* CaTi2O5 (space group P-1, triclinic), cell parameters taken from CaGe2O5: DFT-PBEsol harmonic average of the effective mass of holes over crystal directions 1.374 m_e, optical transition energy (median) 6.544 eV
* SrCo2GeP (space group Fmm2), Fmm2 order: MACE-MPA-0 (machine-learned potential) formation enthalpy -0.6 eV atom⁻¹
* Co2NiCu2 (space group C2/m, monoclinic): optPBE-vdW (remark: doubtful: it includes the strain energy of another functional's geometry) formation enthalpy 0.1 eV atom⁻¹
* MnRh (space group Pm-3m, cubic): DFT-r2SCAN formation enthalpy -0.4 eV atom⁻¹
* AgCd2GaTe4 (space group I-42m): RS-DDH calculated electronic band gap 1.1 eV
* InGa2 (space group I4/mmm, tetragonal): DFT (LDA) volume per atom 20 Å^3/atom
* Mg4Rh2PtAu (space group R-3m, rhombohedral): PET-OMAD-S (machine-learned potential) elastic stiffness coefficient c44 39.48 GPa, Poisson's ratio from the Hill-averaged bulk and shear moduli 0.328, polycrystalline longitudinal sound velocity 4.344 km s⁻¹, vt (polycrystal) 2.196 km s⁻¹, θD from the mean sound velocity 296.1 K
* Ba2MnTeO6 (space group Fm-3m, cubic): DFT-r2SCAN bulk modulus K 131 GPa
* LaLuO3 (space group P3m1), -1.6% biaxial strain in the (11-20) plane: mBJ calculated electronic band gap 4.9 eV [experiment: unstrained LaLuO3 (perovskite, Pnma): optical gap = 5.6 eV]
* InAl3AsSb3 (space group P3m1, trigonal): SCAN+rVV10 CBM effective mass 0.08 m_e
* NiCu (space group P3m1, trigonal), P = 2 GPa: r2SCAN+rVV10 net magnetization 0.3 μ_B/atom
* Na2MnSnTe4 (space group P-4, tetragonal): PBEsol+DMFT maximum PM-phase persistent d-shell moment 4.717 μ_B, max. instantaneous d moment 4.748 μ_B
* HfZr2Ge2 (space group P3m1, trigonal): DFT-r2SCAN calculated electronic band gap 0.0 eV
* Mg2NiCd (space group Fm-3m, cubic): DFT-PBEsol volume per atom 17 Å^3/atom
* TiIr2 (space group Pnma, orthorhombic): DFT-HSE06 formation enthalpy -0.9 eV atom⁻¹
* C2H8MnN2O4Te2 (space group P21/c, monoclinic), P = 8 GPa: r2SCAN+rVV10 max. atomic spin moment ms 4.225 μ_B
* GeH3Br (space group Cmc21, orthorhombic): GLLB-SC CBM effective mass 0.63 m_e
* CmSe2 (space group P4/nmm, tetragonal): DFT (LDA) (remark: doubtful: it includes the strain energy of another functional's geometry) formation enthalpy -1.5 eV atom⁻¹
* Ta2O5 (space group C2/m, monoclinic), +2.4% axial strain in the [100] direction: GLLB-SC calculated smallest direct gap 5.756 eV [experiment: unstrained Ta2O5 (Amm2): band gap = 4.0 eV (powder, diffuse reflectance)]
* MgTiIrAl (space group F-43m): DFT (LDA) bulk modulus K 169 GPa
* Cs2AgSbF6 (space group Fm-3m, cubic), cell parameters taken from Cs2KSbF6: DFT-HSE06 calculated electronic band gap 3.6 eV
* Cr4Zn2CAs (space group P-3m1, trigonal): DFT-PBEsol formation enthalpy 0.1 eV atom⁻¹
* ordered Hf0.25Zr0.75Se3 (space group Cm, monoclinic): DFT-r2SCAN harmonic average of the effective mass of holes over crystal directions 0.570 m_e
* ordered Cd0.75Zn0.25Se (space group R3m, rhombohedral): SCAN harmonic average of the effective mass of holes over crystal directions 0.230 m_e